First-principles data

cubic InLaPt₄ (111) surface (F4̄3m), terminated by half a layer of In over 3 Pt by DFT-r2SCAN → work function φ 4.44 eV
cubic Ga₅MgO₈ (111) surface (F4̄3m), terminated by half a layer of Ga over Ga and 3 O by DFT-r2SCAN → work function φ 5.03 eV
La3AlO (Pm-3m), (111) surface, ending in La3Al over O by r2SCAN+rVV10 → work function φ 3.12 eV
CuAl (Pmma), (001) surface, ending in Al over Cu by DFT-r2SCAN → work function φ 4.40 eV
Au (Fm-3m), (110) surface, ending in Au over Au by DFT-r2SCAN → work function φ 4.92 eV; vs experiment: work function 5.37 eV (fcc, (110) face)
orthorhombic CuNi₂Ti (010) surface (Pmmn), terminated by TiCu over 2 Ni by DFT-r2SCAN → work function φ 3.36 eV
tetragonal PdPt₂Y (100) surface (P4/mmm), terminated by half a layer of PdPt over YPt by DFT-r2SCAN → work function φ 4.49 eV
tetragonal La-326 (101) surface (I4/mmm), terminated by NiO over O by DFT-r2SCAN → work function φ 3.70 eV
YMo6Se8 (R-3), (01-12) surface, ending in Se over half a plane of Se and Mo by DFT-r2SCAN → work function φ 5.09 eV
tetragonal CoFeGe₂Sr (101) surface (I4̄m2), terminated by Ge over Fe by DFT-r2SCAN → work function φ 4.54 eV
cubic Ir₃Nb (100) surface (Pm3̄m), terminated by 2 Ir over NbIr by DFT-r2SCAN → work function φ 4.95 eV
cubic titanium(IV) sulfide (100) surface, terminated by TiS₂ over TiS₂ by DFT-r2SCAN → work function φ 5.98 eV